Computed values

When Cd2Mg2SeTe3 [Pmm2] is calculated with PET-OMat-S (machine-learned potential), the bulk elastic modulus is 37 GPa.
We ran MACE-MPA-0 (machine-learned potential) on Hf2Co4SiGe [P4/mmm] (superlattice with 1/1 periodicity) and found that its bulk elastic modulus is 185 GPa.
In experiments on InSb (F-43m), the bulk modulus is 47.3 GPa. When zinc-blende InSb [F-43m] is calculated with DFT-PBE, the bulk elastic modulus is 37 GPa.
We ran SevenNet-0 (machine-learned potential) on BaSrO4 [Amm2] (1 + 1 superlattice) and found that its bulk elastic modulus is 49 GPa.
When KLaSb [Imm2] is calculated with MACE-MPA-0 (machine-learned potential), the bulk elastic modulus is 32 GPa.
We ran SevenNet-0 (machine-learned potential) on ZrWN2 [P-3m1] and found that its bulk elastic modulus is 373 GPa.
When NiPdGe2 [Pmn2_1] (superlattice with 2/2 periodicity) is calculated with MACE-MPA-0 (machine-learned potential), the bulk elastic modulus is 116 GPa.
We ran MACE-MPA-0 (machine-learned potential) on MnFeCoNi2 [Pc] (superlattice with 2/2 periodicity) and found that its bulk elastic modulus is 155 GPa.
We ran PET-OMat-S (machine-learned potential) on LuScPBi [P2_1/m] (superlattice with 2/2 periodicity) and found that its bulk elastic modulus is 71 GPa.
We ran PET-OMat-S (machine-learned potential) on MnCrNi2As2 [Pmm2] (superlattice with 1/1 periodicity) and found that its bulk elastic modulus is 110 GPa.
When MgCdSi2P4 [I-4] is calculated with MACE-MPA-0 (machine-learned potential), the bulk elastic modulus is 81 GPa.
We ran SevenNet-0+D3(BJ) (machine-learned potential) on CaMgCd2Cl8 [P2/m] (superlattice with 1/1 periodicity) and found that its bulk elastic modulus is 21 GPa.
When Al2PBr [Pmn2_1] is calculated with SevenNet-0 (machine-learned potential), the bulk elastic modulus is 21 GPa.
When In2Ga2P2BiSb [P3m1] (1 + 1 superlattice) is calculated with PET-MAD-S 1.6 (machine-learned potential), the bulk elastic modulus is 47 GPa.
Experimentally, GaSb (F-43m) has a bulk modulus of 56.14 GPa (298 K, isothermal). When GaSb is calculated with revPBE, the bulk elastic modulus is 43 GPa.
Experimentally, Ge (Fd-3m) has a bulk modulus of 75 GPa (4-coordinated). We ran DFT-PBEsol on Ge and found that its bulk elastic modulus is 68 GPa.